Computed values

DFT (r2SCAN) predicts that monoclinic ordered Ta0.75Nb0.25As0.5P0.5 (Cm) has a calculated density of 10.60 g/cc, an average nearest-neighbor distance ⟨d_NN⟩ of 2.548 angstrom, a cell length a of 12.05 angstrom, a cell length b of 3.384 angstrom, a c-axis lattice parameter of 6.782 angstrom and an interaxial angle β in the conventional cell of 106.2 °.

DFT (r2SCAN) predicts that CaY2O4 (Cmcm) has a calculated density of 4.744 g/cc, an average nearest-neighbor distance ⟨d_NN⟩ of 2.251 angstrom, a cell length a of 3.299 angstrom, a cell length b of 10.99 angstrom, a c-axis lattice parameter of 10.88 angstrom and an avg. NN distance at the Y site (6 neighbors) of 2.288 angstrom.

DFT (r2SCAN) gives orthorhombic AgAl2Ru2Ti (Cmmm) a calculated density of 7.946 g/cc, an average nearest-neighbor distance ⟨d_NN⟩ of 2.591 angstrom, a cell length a of 4.371 angstrom, a cell length b of 12.57 angstrom, a c-axis lattice parameter of 3.133 angstrom and an avg. NN distance at the Ag site (8 neighbors) of 2.694 angstrom.

r2SCAN+D3(BJ) predicts that monoclinic As3ScSe4Te2 (Cm) has a calculated density of 5.351 g/cc, an average nearest-neighbor distance ⟨d_NN⟩ of 2.555 angstrom, a cell length a of 19.86 angstrom, a cell length b of 3.839 angstrom, a c-axis lattice parameter of 6.897 angstrom and an interaxial angle β in the conventional cell of 96.99 °.

DFT (r2SCAN) predicts that tetragonal CuMoNi2 (I-4m2) has a calculated density of 9.652 g/cc, an average nearest-neighbor distance ⟨d_NN⟩ of 2.530 angstrom, a cell length a of 3.578 angstrom, a c-axis lattice parameter of 7.441 angstrom and an avg. NN distance at the Cu site (12 neighbors) of 2.564 angstrom.

DFT (r2SCAN) gives tetragonal CaCuPtSi2 (I-4m2) a calculated density of 7.043 g/cc, an average nearest-neighbor distance ⟨d_NN⟩ of 2.553 angstrom, a cell length a of 4.113 angstrom, a c-axis lattice parameter of 9.891 angstrom and an avg. NN distance at the Cu site (4 neighbors) of 2.421 angstrom.

DFT (PBEsol) predicts that tetragonal MoPt6Ti (P4/mmm) has a calculated density of 18.23 g/cc, an average nearest-neighbor distance ⟨d_NN⟩ of 2.762 angstrom, a cell length a of 3.909 angstrom, a c-axis lattice parameter of 7.833 angstrom and an avg. NN distance at the Pt site (12 neighbors) of 2.766 angstrom.

DFT (r2SCAN) predicts that Ti4IrAu (P4/mmm) has a calculated density of 9.944 g/cc, an average nearest-neighbor distance ⟨d_NN⟩ of 2.746 angstrom, a cell length a of 3.037 angstrom, a c-axis lattice parameter of 10.51 angstrom and an avg. NN distance at the Au site (8 neighbors) of 2.843 angstrom.

DFT (r2SCAN) predicts that tetragonal NiPdSn (I4/mmm) has a calculated density of 9.806 g/cc, an average nearest-neighbor distance ⟨d_NN⟩ of 2.663 angstrom, a cell length a of 3.895 angstrom, a c-axis lattice parameter of 12.67 angstrom and an avg. NN distance at the Pd site (9 neighbors) of 2.711 angstrom.

DFT (r2SCAN) predicts that HfPd5 (Cmmm) has a calculated density of 12.64 g/cc, an average nearest-neighbor distance ⟨d_NN⟩ of 2.773 angstrom, a cell length a of 3.997 angstrom, a cell length b of 11.70 angstrom, a c-axis lattice parameter of 3.991 angstrom and an avg. NN distance at the Hf site (12 neighbors) of 2.793 angstrom.

DFT (r2SCAN) predicts that tetragonal F4O2Rb2S (I4/mmm) has a calculated density of 3.460 g/cc, an average nearest-neighbor distance ⟨d_NN⟩ of 1.950 angstrom, a cell length a of 5.889 angstrom, a c-axis lattice parameter of 8.605 angstrom and an avg. NN distance at the S site (6 neighbors) of 1.674 angstrom.

DFT (r2SCAN) predicts that trigonal HgMg2S6Zn3 (P3m1) has a calculated density of 4.087 g/cc, an average nearest-neighbor distance ⟨d_NN⟩ of 2.376 angstrom, a cell length a of 3.929 angstrom, a c-axis lattice parameter of 19.38 angstrom and an avg. NN distance at the S site (4 neighbors) of 2.414 angstrom.

DFT (r2SCAN) predicts that hexagonal Nb5Ti (P-6m2) has a calculated density of 7.821 g/cc, an average nearest-neighbor distance ⟨d_NN⟩ of 2.675 angstrom, a cell length a of 4.841 angstrom, a c-axis lattice parameter of 5.359 angstrom, an average distance between Ti and its 11 nearest neighbours of 2.939 angstrom and an average distance between Nb and its 11 nearest neighbours of 2.974 angstrom.

DFT (r2SCAN) predicts that antifluorite dicalcium germanide (-0.75% biaxial strain in the (001) plane) has a calculated density of 2.776 g/cc, an average nearest-neighbor distance ⟨d_NN⟩ of 3.096 angstrom, a shortest Ge–neighbor distance in the first coordination shell of 3.096 angstrom, a maximum distance from Ge to its first-shell neighbors of 3.096 angstrom and a perpendicular strain ε_⊥ along the (001) normal of 0.238 %.

DFT (r2SCAN) predicts that hexagonal Ni6SbSn (P-6m2) has a calculated density of 9.816 g/cc, an average nearest-neighbor distance ⟨d_NN⟩ of 2.551 angstrom, a cell length a of 5.234 angstrom, a c-axis lattice parameter of 4.226 angstrom and an avg. NN distance at the Sn site (12 neighbors) of 2.624 angstrom.

DFT (PBEsol) gives monoclinic STeTlY (C2/m) a calculated density of 6.610 g/cc, an average nearest-neighbor distance ⟨d_NN⟩ of 2.919 angstrom, a cell length a of 15.61 angstrom, a cell length b of 4.145 angstrom, a c-axis lattice parameter of 7.100 angstrom and an interaxial angle β in the conventional cell of 97.68 °.

DFT (r2SCAN) gives trigonal Mg3Se5TeZn3 (P3m1) a calculated density of 4.293 g/cc, an average nearest-neighbor distance ⟨d_NN⟩ of 2.518 angstrom, a cell length a of 4.151 angstrom, a c-axis lattice parameter of 20.52 angstrom and an avg. NN distance at the Mg site (4 neighbors) of 2.593 angstrom.

DFT (r2SCAN) predicts that monoclinic BeCu2GeSSe3 (Cm) has a calculated density of 5.095 g/cc, an average nearest-neighbor distance ⟨d_NN⟩ of 2.237 angstrom, a cell length a of 7.458 angstrom, a cell length b of 7.538 angstrom, a c-axis lattice parameter of 6.674 angstrom and an interaxial angle β in the conventional cell of 123.9 °.

DFT (r2SCAN) predicts that Ti2V2C3N (Cmmm) has a calculated density of 5.449 g/cc, an average nearest-neighbor distance ⟨d_NN⟩ of 2.042 angstrom, a cell length a of 6.019 angstrom, a cell length b of 8.363 angstrom, a c-axis lattice parameter of 2.999 angstrom and an avg. NN distance at the V site (6 neighbors) of 2.116 angstrom.

DFT (r2SCAN) predicts that VWNbC3 (Imm2) has a calculated density of 9.848 g/cc, an average nearest-neighbor distance ⟨d_NN⟩ of 2.139 angstrom, a cell length a of 3.066 angstrom, a cell length b of 4.346 angstrom, a c-axis lattice parameter of 9.205 angstrom and an avg. NN distance at the W site (6 neighbors) of 2.172 angstrom.

DFT (PBEsol) predicts that tetragonal HfTi2Zn (P4/mmm) has a calculated density of 8.409 g/cc, an average nearest-neighbor distance ⟨d_NN⟩ of 2.865 angstrom, a cell length a of 4.052 angstrom, a c-axis lattice parameter of 4.085 angstrom and an avg. NN distance at the Zn site (12 neighbors) of 2.873 angstrom.

DFT (r2SCAN) predicts that Mo7Au (P4/mmm) has a calculated density of 11.36 g/cc, an average nearest-neighbor distance ⟨d_NN⟩ of 2.712 angstrom, a cell length a of 6.284 angstrom, a c-axis lattice parameter of 3.216 angstrom and a mean radius of the first coordination shell around the molybdenum site of 2.864 angstrom.

hybrid DFT (HSE06) predicts that rhombohedral BaCdO6Se2 (R-3) has a calculated density of 5.053 g/cc, an average nearest-neighbor distance ⟨d_NN⟩ of 1.871 angstrom, a cell length a of 5.619 angstrom, a c-axis lattice parameter of 18.16 angstrom and an avg. NN distance at the Cd site (6 neighbors) of 2.336 angstrom.

DFT (r2SCAN) gives orthorhombic LuN2Sc (Cmmm) a calculated density of 8.333 g/cc, an average nearest-neighbor distance ⟨d_NN⟩ of 2.280 angstrom, a cell length a of 4.627 angstrom, a cell length b of 13.84 angstrom, a c-axis lattice parameter of 4.628 angstrom and an avg. NN distance at the Lu site (6 neighbors) of 2.323 angstrom.

DFT (r2SCAN) gives monoclinic Al2MgSSe3 (Cm) a calculated density of 3.372 g/cc, an average nearest-neighbor distance ⟨d_NN⟩ of 2.361 angstrom, a cell length a of 7.664 angstrom, a cell length b of 7.586 angstrom, a c-axis lattice parameter of 5.883 angstrom and an interaxial angle β in the conventional cell of 91.05 °.

DFT (r2SCAN) predicts that orthorhombic As2Ca2PSr (Amm2) has a calculated density of 3.561 g/cc, an average nearest-neighbor distance ⟨d_NN⟩ of 2.722 angstrom, a cell length a of 5.988 angstrom, a cell length b of 13.68 angstrom, a c-axis lattice parameter of 7.937 angstrom and an average distance between Ca and its 6 nearest neighbours of 3.029 angstrom.

DFT (PBEsol) predicts that trigonal O2Sc2Se (P-3m1) has a calculated density of 4.765 g/cc, an average nearest-neighbor distance ⟨d_NN⟩ of 2.246 angstrom, a cell length a of 3.550 angstrom and an avg. NN distance at the Sc site (4 neighbors) of 2.113 angstrom.

hybrid DFT (HSE06) gives monoclinic BaCdSb2Sr (Cm) a calculated density of 5.316 g/cc, an average nearest-neighbor distance ⟨d_NN⟩ of 3.094 angstrom, a cell length a of 18.16 angstrom, a cell length b of 4.841 angstrom, a c-axis lattice parameter of 8.258 angstrom and an interaxial angle β in the conventional cell of 90.90 °.

r2SCAN+D3(BJ) predicts that orthorhombic arsenic(III) fluoride (Pna2_1) has a calculated density of 3.537 g/cc, an average nearest-neighbor distance ⟨d_NN⟩ of 1.746 angstrom, a shortest As–neighbor distance in the first coordination shell of 1.743 angstrom and a maximum distance from As to its first-shell neighbors of 1.751 angstrom.

DFT (r2SCAN) predicts that hexagonal AsPdSr (P6_3/mmc) has a calculated density of 6.272 g/cc, an average nearest-neighbor distance ⟨d_NN⟩ of 2.760 angstrom, a cell length a of 4.280 angstrom, a c-axis lattice parameter of 8.975 angstrom and an avg. NN distance at the Pd site (3 neighbors) of 2.471 angstrom. Experiment gives it a = 4.242, c = 9.01 Å (295 K, powder XRD).

DFT (r2SCAN) gives tetragonal AuZn3Zr4 (P4/mmm) a calculated density of 8.397 g/cc, an average nearest-neighbor distance ⟨d_NN⟩ of 2.888 angstrom, a cell length a of 3.312 angstrom, a c-axis lattice parameter of 13.67 angstrom and an avg. NN distance at the Au site (8 neighbors) of 2.963 angstrom.

DFT (r2SCAN) gives tetragonal AlHfSe (P4/nmm) a calculated density of 8.145 g/cc, an average nearest-neighbor distance ⟨d_NN⟩ of 2.706 angstrom, a cell length a of 3.675 angstrom, a c-axis lattice parameter of 8.587 angstrom and an avg. NN distance at the Al site (4 neighbors) of 2.599 angstrom.